| Crystal | Symmetry | System | Functional | Remark | Computed band gap [eV] | experimental value |
|---|---|---|---|---|---|---|
| BN | P6̄m2 | - | HSE06@PBE | - | 5.63 | optical gap 6.04 eV (deep-UV cryogenic micro-photoluminescence of the exciton) |
| ordered In₀.₅Al₀.₅As₀.₅Sb₀.₅ | P3m1 | - | HSEsol | - | 0.57 | - |
| MnNiTe₂ | R3m | 2D slab, 3 layers thick | rev-vdW-DF2 | - | 0.00 | - |
| TaIrSi | Pnma | - | PBEsol | - | 0.00 | - |
| ordered Cd₀.₂₅Hg₀.₂₅Zn₀.₅S | P3m1 | (112̄0) face, slab thickness = 8.0 Å | PBE | - | 1.65 | - |
| Sb₂SSeTe | Pm | 2D slab, 3 layers thick | PBE+D3 | doubtful: the gap is so narrow that the bands may be crossed or inverted | 0.06 | - |
| YScInN₃ | Imm2 | (010) face, slab thickness = 7.1 Å | HSE06 | - | 2.26 | - |
| WSTe | P6₃mc | 2D slab, 3 layers thick | vdW-DF-cx | - | 0.00 | - |